{"compound": "LaFI2", "space_group": "#194", "method": "PBEsol+D3(BJ)", "hole effective mass (harmonic mean over directions) [m_e]": 0.503, "Hill-averaged shear modulus G_H [GPa]": 22.37, "modulus of elasticity (Hill average) [GPa]": 56.92, "elastic modulus C11 [GPa]": 92.03, "elastic modulus C12 [GPa]": 40.42}
{"compound": "zirconium ruthenium silicide (ZrRuSi)", "space_group": "#189", "experimental value": "volume 15.78 Å³/atom (diffraction)", "method": "SG4", "mean atomic volume [Å3/atom]": 15.6}